DFT results

compound; space group; system; lab value; functional; result
tetragonal HfTa₈; I4/mmm; wavelength: 885, thickness: 10; -; r²SCAN; "CIELAB chroma 14; solar absorptivity of a planar surface 32 %; T_vis (10 nm film) 46 %; width of the hyperbolic energy window 0.00 eV"
monoclinic MgTiO₂(OH)₂; Pm; -; -; r²SCAN; heat of formation -2.41 eV atom⁻¹
hexagonal CaZnSn; P6₃mc; -; -; phonons alone in r²SCAN, at 300 K; electron λ_mfp (300 K, r2SCAN) 34.0 nm
AgIO3; Pbca; orbitals: Ag I O; -; r²SCAN+D4; "computed smallest direct bandgap minus fundamental bandgap of an isolated layer 0.10 eV; monolayer ionization potential 5.85 eV; vacuum level offset ΔE_vac between the two sides of an isolated layer 0.00 eV; computed ΔEg (free-standing 1L − bulk) 0.29 eV; isolated-layer net areal moment density m/A 0 μB per nm²"
tetragonal Th₂Pb; I4/mcm; -; -; anisotropic Eliashberg theory in PBEsol; anisotropic Eliashberg Tc 0.0 K
tetragonal TaNb₂O₃; P4/mmm; wavelength: 633, thickness: 10; -; r²SCAN, from the optical spectrum; ħω_p (Drude) 5.32 eV
tetragonal Y₃Pd₂Pt₄In₃; I4/mmm; -; -; r²SCAN; "width of the hyperbolic energy window 0.00 eV; CIELAB chroma 41; L* 83; a* (+ red, − green) 1; CIELAB b* 41; lowest principal plasma energy 5.04 eV"
tetragonal CaSnN₂; I4̄2d; -; CaSnN2 (R-3m): band gap 2.3 eV (UV-vis diffuse reflectance); HSE; computed band gap 2.39 eV
tetragonal KTlCl₂; P4/nmm; -; -; the Bethe-Salpeter equation (on r²SCAN's bands); "BSE binding energy of the lowest singlet exciton 0.642 eV; first bright exciton energy above S1 12 meV; total oscillator strength f_tot of the first bright exciton 2.34 per nm³; first bright exciton's oscillator strength in its most strongly absorbed polarisation 3.5 per nm³; singlet–triplet exchange splitting of the lowest exciton 198.2 meV"
monoclinic Hg₃TiMoO₂F₈; P2₁; -; -; r²SCAN; total magnetic moment per atom 0.00 Bohr magnetons per atom
Nb6PdAu; Pm-3; -; -; LDA; "theoretical density 10.66 g cm⁻³; total density of states (TDOS) at EF 1.40 per eV per atom"
LaNi4Ga; P-6m2; -; -; r²SCAN, for its lowest face; "surface formation energy per unit area 1.60 J m⁻²; WF 3.78 eV"
monoclinic LiScCl₄; P2/m; -; -; r²SCAN+rVV10; "theoretical density 2.39 g cm⁻³; decomposition energy (negative if stable) 17 meV atom⁻¹; cohesion energy 4.21 eV atom⁻¹"
monoclinic WReTe₂; Cm; -; -; r²SCAN+rVV10; total magnetic moment per atom 0.00 Bohr magnetons per atom
tetragonal LiLaBr₄; I4₁/a; -; -; r²SCAN+rVV10; mean atomic volume 28.9 Å3/atom
orthorhombic Sr₂NbN₃; Cmc2₁; gap: HSE06, wavelength: 589, thickness: 500; -; an independent-particle absorption spectrum (PBE, shifted to HSE06's gap); "computed absorption onset offset E_onset − Eg 0.30 eV; polarization anisotropy of the absorption onset 0.14 eV; α(589 nm) 0.00 per μm; maximum theoretical power conversion efficiency (PCE) of a solar absorber layer 500 nm thick 0.7 %; Abbe number (νd) 14.6"
GeSi2N4; Fd-3m; -; -; LDA; "TD-DFT reflectivity R at λ = 58.4 nm 42.1 %; TD-DFT reflectivity R at λ = 30.4 nm 1.44 %; attenuation length at a wavelength of 58.4 nm from time-dependent DFT 5.6 nm; attenuation length at a wavelength of 30.4 nm from time-dependent DFT 25.2 nm"
orthorhombic Ca₃In₂P₄; Pnnm; -; -; r²SCAN, of the electrons alone, at long wavelengths; "RI 2.983; double refraction 0.093"
orthorhombic Sr₃GeN; Cmcm; -; -; r²SCAN+rVV10; "largest principal value of ωp 4.20 eV; plasma frequency ratio (largest/intermediate) 11.3"
SrHgS2; C2/m; temperature: 300; -; Boltzmann equation in PET-OMAD (on a structure that the potential relaxed and DFT didn't); cutoff MFP giving half of the total lattice thermal conductivity at 300 K by the BTE with a machine-learned force field 9.9 nm
monoclinic LiAcSb₂Se; P2₁/m; -; -; r²SCAN+rVV10; "theoretical density 6.85 g cm⁻³; cohesion energy 3.99 eV atom⁻¹; total density of states (TDOS) at EF 0.105 per eV per atom"
cubic Li₂InPb; Fm3̄m; -; -; GGA-PBEsol; mean atomic volume 20.1 Å3/atom
Nb4C2PBr2; R3m; -; -; r²SCAN+rVV10; mean atomic volume 16.2 Å3/atom
tetragonal Rb₂CuHCl₆; I4/mmm; -; -; r²SCAN+rVV10; heat of formation -1.35 eV atom⁻¹
tetragonal BaNiN; P4₂/mmc; -; -; r²SCAN+rVV10; heat of formation -0.56 eV atom⁻¹
rhombohedral Lu₆UO₁₂; R3̄; -; -; r²SCAN; mean atomic volume 13.3 Å3/atom
tetragonal zirconium diantimonide; P4/nmm; -; -; r²SCAN+rVV10, from the optical spectrum; ħω_p (Drude) 4.20 eV
monoclinic Bi(TeO₃)F; P2₁/m; -; -; r²SCAN; heat of formation -1.48 eV atom⁻¹
rhombohedral LiSnBr₃; R3c; -; -; r²SCAN+rVV10; mean atomic volume 28.7 Å3/atom
hexagonal GdCo₃B₂; P6/mmm; -; volume 11.29 Å³/atom (diffraction); a learned potential, at 300 K with vibrations, on a structure that the potential relaxed and DFT didn't; volume at 300 K from a machine-learned potential including vibrational effects 11.02 Å3/atom
orthorhombic Rb₂Hg₃Se₄; C222; -; -; r²SCAN+rVV10; mean atomic volume 30.1 Å3/atom
KAu5; P6/mmm; -; -; r²SCAN; computed band gap 0.00 eV